Σ89 (850)[001] symmetric tilt grain boundary in fcc Ir by r2SCAN -> shortest Ir–Ir interatomic distance 2.38 Å
CaZn11 intermetallic in I41/amd by r2SCAN -> lattice parameter a 10.510 Å, c-axis length 6.725 Å [measured: a = 10.699, c = 6.83 Å (quoted from Pearson's crystal database)]
w-AlN, defect pair of a B substitutional on Al and an O substitutional on N (BAl–ON), lowest-energy structure taken separately for each charge by r2SCAN (remark: not checked against measurements) -> (+/0) thermodynamic transition level above the valence band edge 4.09 eV, shift per unit pressure of the (+1/0) defect level measured from the valence band edge, ET − EV 9 meV/GPa, pressure coefficient of the energy separation from the (+1/0) level up to the CBM 33 meV/GPa
4H-SiC, defect pair of a B substitutional on C and a B substitutional on Si (BC–BSi), 4H polytype, charge -1, spin 1/2, on the hexagonal site of Si and the quasi-cubic site of C, about Cs symmetry, nucleus: C with 1 B at 1.70 Å and 3 Si at 1.89 to 1.91 Å, 2.94 Å from the atom with the most spin by DD-PBE0 on HSE06 geometries -> isotropic HFCC for ¹³C 9.81 MHz, anisotropic ¹³C HFC A_aniso (A∥ = A_iso + 2A_aniso) 4.53 MHz, Voronoi atomic spin population ρ 0.041 electrons
rutile TiO2 with 1 Al for Ti and 1 Sb for Ti in 16 formula units, lowest arrangement found, stress-free, space group Fmm2, the ideal rutile cell's axes a ≤ b by LDA (remark: the same calculation in PBEsol on the r2SCAN+rVV10 structure missed its lab check) -> electronic dielectric constant along a 6.80, relative permittivity at optical frequencies for E ∥ b 6.80, optical dielectric constant along the c axis 8.12
freestanding monolayer h-BN with As substituted at the N site by rev-vdW-DF2 -> lowest-energy charge state for a mid-gap Fermi level 0.00 e
CCCHCHCCHO(ads) on Mo(111) by rev-vdW-DF2 (remark: this method missed its lab check) -> formation energy referenced to gas-phase CH4, H2O and H2 4.42 eV
tetragonal-phase HfO2 with space group P42/nmc, epitaxial constraint: polar phase (001), biaxial strain -1%, orientation chosen by lowest energy for this phase by HSE06 on r²SCAN+rVV10 geometries (remark: the same calculation in r2SCAN+rVV10 missed its lab check) -> relative energy with respect to the ferroelectric Pca2_1 film 76.5 meV per formula unit
RuAl intermetallic in Pm-3m, freestanding (111) thin film (t = 1.81 nm), 21 atomic layers, Al-terminated on both sides, T = 300 K, transport along [10-1] by r2SCAN (remark: not checked against measurements) -> Sharvin conductance per unit width with EF shifted by -0.2 eV 21.3 G₀/nm, Sharvin conductance per unit width with EF shifted by -0.1 eV 20.3 G₀/nm, Sharvin conductance per unit width with EF shifted by +0.1 eV 17.9 G₀/nm, Sharvin conductance per unit width with EF shifted by +0.2 eV 15.9 G₀/nm
amorphous In-Zn oxide (In:Zn = 1:3), O atom (bonded to 2 In and 1 Zn at 1.93 to 2.14 Å), defect-free, quenched sample 2 by LAK on r²SCAN geometries (remark: such values missed their lab check; a learned potential made the glass) -> C_Q(¹⁷O) 4.33 MHz
gas-phase reaction HfCpCl3 → HfCl3 + Cp by ωB97M-V//PBE0-D3(BJ) (remark: not checked against measurements) -> BDE at 298 K 436.1 kJ mol⁻¹, reaction Gibbs energy, ΔrG, at T = 298 K and p = 1 bar 372 kJ mol⁻¹, reaction Gibbs energy, ΔrG, at T = 500 K and p = 1 bar 330 kJ mol⁻¹, reaction Gibbs energy, ΔrG, at T = 700 K and p = 1 bar 288 kJ mol⁻¹
amorphous In-Ga-O with In:Ga = 1:1, O atom (neighbours Ga at 1.82 Å (which has 4 O), In at 2.04 Å (4 O), In at 2.16 Å (5 O)), quenched structure 2 without defects, reorganized into a lower-energy form, spectrum broadened by 1 eV, energy scale aligned using the measured ZnO peak by LAK with a full core hole on r²SCAN geometries (remark: such values missed their lab check; a learned potential made the glass) -> X-ray absorption onset E_onset at the O K edge (0.25 Mb criterion) 532.16 eV, O K-edge XAS centroid (528–548 eV) 538.30 eV, O K-edge XAS peak position (1st of 3 peaks) 534.6 eV, O K-edge XAS peak position (peak 2 of 3) 537.5 eV, O K-edge absorption peak energy (3rd of 3 peaks) 543.0 eV